## ZrSiC2 (space group R3m, rhombohedral), N(C) (next to 1 Si), 1 in every 14, with +3.6% equibiaxial strain parallel to (0001) in the ordered crystal's frame
DFT-LDA results
remark: doubtful
net spin magnetization integrated over the cell: 0.004 μB
maximum spin magnetic moment on a single atom: 0.001 μB

## Al2O3, (100) film, about 12 Å thick, with In for the outermost Al
DFT (PBEsol) results
electron affinity: 3.46 eV

## scheelite-type YAsO4, (001) face, 11.1 Å thick layer
DFT (PBEsol) results
surface energy per unit area: 0.84 J m⁻²

## RhPb2 (space group I4/mcm)
RPBE results
electronic DOS in a window of about ±0.2 eV centered on the Fermi energy: 0.537 states/eV per atom

## SrBiTe2F, Te(Bi) (q = 0) in a sheet, cell size N_atoms = 20
DFT (PBEsol) results
remark: doubtful: the k-mesh, or the interpolation on it, may be too coarse
work function: 4.45 eV

## TiTaC2 (space group P4/mmm, tetragonal), (110) face, 8.8 Å thick layer
optB88-vdW results
work function: 4.17 eV

## tetragonal MoO2
SevenNet-0 (machine-learned potential) results
mean atomic volume: 12.2 Å3/atom
measured: volume = 11.02 Å³/atom (diffraction)

## β-WP2, (010) face, 16.7 Å thick layer
DFT (PBE) results
work function: 4.95 eV

## NbMn2Al (space group Fm-3m, cubic), Va(Mn) (q = 0), cell size N_atoms = 32
DFT (PBE) results
electronic DOS in a window of about ±0.4 eV centered on the Fermi energy: 0.735 states/eV per atom
spin polarization ratio near the Fermi energy: -69.87 %
net spin magnetization integrated over the cell: 16.95 μB
maximum spin magnetic moment on a single atom: 1.919 μB

## HfZr2TiN4 (space group P2/m, monoclinic), W(Zr) (site 2 of 2), +1.2% biaxial strain in the (001) plane ({0001} of the parent hexagonal lattice), 12.5% W doping
DFT-LDA results
electronic DOS in a window of about ±0.4 eV centered on the Fermi energy: 0.376 states/eV per atom

## Hf2Se3S (space group Cm, monoclinic), 2D sheet, 1L nanosheet
PBE0@PBE results
E_vac − E_VBM: 6.41 eV

## ZnMn2Se4 (space group I41/amd, tetragonal), Va(Zn) (q = 0), 28-atom supercell, referenced to the pure elements
MACE-MPA-0 (machine-learned potential) results
defect formation enthalpy ΔH_f: 0.88 eV

## YSc5N6 (space group P2/m, monoclinic)
HSE06 hybrid DFT results
calculated VBM–CBM gap: 0.85 eV

## PtAs2 (space group C2/m, monoclinic), (001) face, 16.6 Å thick layer
DFT (PBEsol) results
avg. NN distance r_NN: 2.506 Å
z_max − z_min of the slab's atomic positions: 15.15 Å
minimum interatomic distance: 2.449 Å

## ZrTiSe4 (space group P2/m, monoclinic), 2D sheet, N = 4 layers
PBE+D3(BJ) results
remark: doubtful
electronic DOS in a window of about ±0.2 eV centered on the Fermi energy: 0.189 states/eV per atom

## La3Sn (space group Pm-3m, cubic)
LDA (VWN) results
electronic DOS in a window of about ±0.2 eV centered on the Fermi energy: 1.376 states/eV per atom
⟨v_F⟩: 3.076 10⁵ m/s

## rutile RuO2, (001) face, 6.2 Å thick layer
RPBE results
electronic DOS in a window of about ±0.2 eV centered on the Fermi energy: 0.583 states/eV per atom

## zincblende ZnS, (110) face, 15.4 Å thick layer
LAK results
electron affinity: 3.22 eV
measured: electron affinity = 3.8 eV ((110) face, photoemission ionisation energy minus band gap)

## TaOs2Al (space group Fm-3m, cubic), (110) face, 8.7 Å thick layer
DFT (PBE) results
work function: 4.72 eV

## Sc3AlIn2N6 (space group C2/m, monoclinic), (100) face, 14.1 Å thick layer
MACE-MPA-0 (machine-learned potential) results
surface energy per unit area: 1.66 J m⁻²

## GeSi3 (space group C2/m), (001) surface, 13.4 Å film, hydrogen-capped
DFT (PBE) results
slab thickness between the outermost non-H nuclei: 12.07 Å
closest contact distance among atoms other than hydrogen: 2.372 Å

## AlBN2 (space group Pmc21, orthorhombic), (010) face, 10.1 Å thick layer
HSE06 hybrid DFT results
E_vac − E_VBM: 6.03 eV

## hexagonal BaVS3
r2SCAN meta-GGA results
net magnetic moment μ: 0.20 μB/atom

## Sn2Ge6TeSSe6 (space group Cm, monoclinic)
PBE+rVV10L results
remark: doubtful: it includes the strain energy of another functional's geometry
mixing energy relative to SnGe3SSe3 and SnGe3TeSe3 in the Pm structure: 2.142 meV atom⁻¹